DFT results

Crystal  Space group  System  Theory  Remark  Result  lab value
intermetallic Hf6PtAl2  P-62m, no. 189  -  LAK  -  electronic density of states near the Fermi level (within about 0.2 eV) 0.662 states/eV per atom  -
Ag2SCl6  C2/m  -  r2SCAN  -  formation energy -0.37 eV per atom  -
intermetallic Mg2NiAu  Fm-3m, no. 225  -  vdW-DF2  -  electronic density of states near the Fermi level (within about 0.2 eV) 0.445 states/eV per atom; Fermi-surface average of v_F 7.964 10⁵ m/s  -
IrSnTe4  C2/m  +1.5% uniaxial strain along [001]  HSE06  -  electronic density of states near the Fermi level (within about 0.2 eV) 0.352 states/eV per atom; strain-induced change in total energy 1.891 meV per atom; axial stress under uniaxial loading (tensile positive) 1.475 GPa  -
TaAl3  P4/mmm  -  WC  -  volume 16.5 A^3/atom  TaAl3 (I4/mmm): volume = 15.75 Å³/atom (293 K, diffraction)
MgKPCl6  P312, no. 149  biaxially strained by +1.2% in the (10-10) plane  r2SCAN  -  volume 27.7 A^3/atom  -
ZrTi3Te8 (zirconium titanium telluride)  R-3m, no. 166  [1-100] axis strained uniaxially by -0.5%  OFR2  doubtful  electronic density of states near the Fermi level (within about 0.4 eV) 0.424 states/eV per atom  -
intermetallic Ru3Al5  P-6m2, no. 187  -  HSE06  -  formation energy -0.46 eV per atom  -
CaCu2Se2 (calcium copper selenide)  P-3m1, no. 164  -  MACE-MPA-0 (machine-learned potential)  -  lowest optical phonon frequency at Γ (imaginary shown as negative) 44.85 cm-1  -
SrAu2MgSn  I-4m2  -  HSE06  -  bulk modulus B 63 GPa  -
Ta2SrBaN2O4  I4mm, no. 107  -  r2SCAN  -  length of lattice vector a 5.680 Å; cell parameter along the c axis 8.605 Å; ρ 8.120 g/cc; average distance from each atom to its closest neighbor 2.103 Å  -
YCo2P2 (yttrium cobalt phosphide)  I4/mmm, no. 139  -  HSE06  -  electronic density of states near the Fermi level (within about 0.2 eV) 0.217 states/eV per atom; spin polarization P close to the Fermi level 8.74 %; Hill shear modulus 119.6 GPa; Hill-averaged Young's modulus 289.2 GPa; elastic modulus C11 327.1 GPa; elastic modulus C12 61.01 GPa  -
MgZnO2 (magnesium zinc oxide)  P3m1, no. 156  biaxially strained by -1% in the (0001) plane  r2SCAN  -  strain-induced change in total energy 1.734 meV per atom; average of the two in-plane principal stresses (tension taken as positive) -2.281 GPa  -
sodium auride  Cmcm, no. 63  -  WC  -  electronic density of states near the Fermi level (within about 0.2 eV) 0.247 states/eV per atom; Fermi-surface average of v_F 10.76 10⁵ m/s  -
TiIn  P4/mmm  -  GAM  without LO-TO splitting  highest-frequency Γ mode without LO–TO splitting 249 cm-1  -
KBeSb (potassium beryllium antimonide)  P-6m2, no. 187  -  r2SCAN  -  formation energy -0.35 eV per atom  -
Zr2AuC (zirconium gold carbide)  P63/mmc, no. 194  -  PET-OMAD-S (machine-learned potential)  -  formation energy -0.76 eV per atom  -
intermetallic PdAu2Sn4  R-3m, no. 166  -  PBEsol  -  volume 22.6 A^3/atom  -
MgGeN2  Cm  -  LDA  -  mean high-frequency relative permittivity 5.186; n_avg (long-wavelength limit, mean over directions) 2.277  -
GaBaPO  P3m1, no. 156  -  r2SCAN  -  directional harmonic mean hole mass ⟨1/m_h*⟩⁻¹ 0.258 m₀  -
MgCrCl6 (magnesium chromium chloride)  R-3, no. 148  -  r2SCAN  -  formation energy -1.44 eV per atom  -
Cd3ZnAs4O14  C2, no. 5  -  r2SCAN  -  directional harmonic mean hole mass ⟨1/m_h*⟩⁻¹ 1.628 m₀; ω_max(Γ) of the simulation cell 944.0 cm-1  -
Ba2ReH7 (barium rhenium hydride)  Cm, no. 8  -  HISS+SOC  -  calculated direct gap E_g,dir 2.953 eV  -
intermetallic VW2  I4/mmm, no. 139  -  vdW-DF3-opt1  -  electronic density of states near the Fermi level (within about 0.2 eV) 0.432 states/eV per atom; Fermi-surface average of v_F 7.284 10⁵ m/s  -